Computed values

r2SCAN gives ordered Zr0.25Ti0.75O2 (Immm) (+2% biaxial strain parallel to (001)) a lattice constant a of 6.206 Å, a lattice constant b of 6.700 Å, a lattice constant c of 6.591 Å, a density of 4.397 g/cm³, a mean distance to the nearest neighbour of 1.987 Å and a shortest distance from Zr to its first shell of neighbours of 2.069 Å. PBEsol gives BiTaTe4 (R-3m) a density of 8.669 g/cm³, a mean distance to the nearest neighbour of 2.941 Å, a lattice constant a of 3.808 Å, a lattice constant c of 41.19 Å and a mean distance from the Ta site to its 6 nearest neighbours of 2.813 Å. PBEsol gives ErHfC4 (Pmmm) (+1.5% biaxial strain in the (010) plane, other dimensions held) a mean distance to the nearest neighbour of 1.899 Å, a shortest distance from Hf to its first shell of neighbours of 2.387 Å and a longest distance from Hf to its first shell of neighbours of 2.404 Å. PW91 gives Ca2NH (P-3m1) (+3% shear strain between [11-20] and [1-100]) (remark: without LO-TO splitting) a highest zone-center phonon frequency of 752 cm⁻¹. LDA gives 4H-SiC (P63mc) (+1.6% uniaxial strain along [1-100]) (remark: doubtful: the result may have an error that comes from the set-up or the analysis) a mean electron effective mass of 0.34 electron masses. When unstrained SiC (4H, P63mc) is measured, the electron mass is 0.36 m_e (conductivity). BLYP predicts that Zr2VRu3Si3 (Amm2) (+2% biaxial strain parallel to (001)) has a density of states within about 0.2 eV of the Fermi level of 0.628 states/eV per atom, a spin polarisation near the Fermi level of 25.09 % and a largest spin moment on one atom of 1.018 μB. SevenNet-0 (machine-learned potential) gives cubic CsTlCl3 (Fm-3m) (uniaxial [111] strain of -1.5%) an energy relative to the unstrained cell of 0.193 meV/atom and a uniaxial stress, positive in tension of -0.114 GPa. HSE06@PBE gives ordered Ga0.5Al0.5As (Cm) a calculated band gap of 1.82 eV. r2SCAN predicts that PtCu6 (R-3m) (-2% biaxial strain in the (0001) plane) has a volume of 12.0 Å³ per atom. PBE predicts that TaMo2C3 (P-6m2) (+1.6% strain along the [0001] axis, no transverse cell relaxation) has a density of states within about 0.4 eV of the Fermi level of 0.410 states/eV per atom, an energy relative to the unstrained cell of 6.638 meV/atom and a uniaxial stress, positive in tension of 12.12 GPa. PBE predicts that CaF2 (Fm-3m) (uniaxial [001] strain of -0.5%) has a volume of 13.9 Å³ per atom. Experiment gives unstrained CaF2 (Fm-3m) a volume of 13.59 Å³/atom (298 K, diffraction). r2SCAN gives NbHf2C2N (P3m1) a density of states within about 0.2 eV of the Fermi level of 0.235 states/eV per atom. PET-OMAD-S (machine-learned potential) predicts that InTl4AlSb6 (Cm) has a lowest optical phonon at the zone centre (negative if imaginary) of 25.63 cm⁻¹. PBEsol predicts that InVO4 (I41/a) (uniaxial [110] strain of -1.5%) has a lattice constant c of 10.93 Å, a density of 5.836 g/cm³, a mean distance to the nearest neighbour of 1.812 Å, a shortest distance from V to its first shell of neighbours of 1.724 Å, a longest distance from V to its first shell of neighbours of 1.741 Å and a mean transverse strain of 0.643 %. Measurements on unstrained InVO4 (phase not stated) find a density of 4.61 g/cm³ (crystalline phase). HSE06 predicts that Li7VAs4 (C2/c) has a calculated band gap of 1.72 eV. PBEsol predicts that SbAs (R3m) (sheared by +1.5% between the [11-20] and [0001] axes) has a lowest optical phonon at the zone centre (negative if imaginary) of 112.7 cm⁻¹.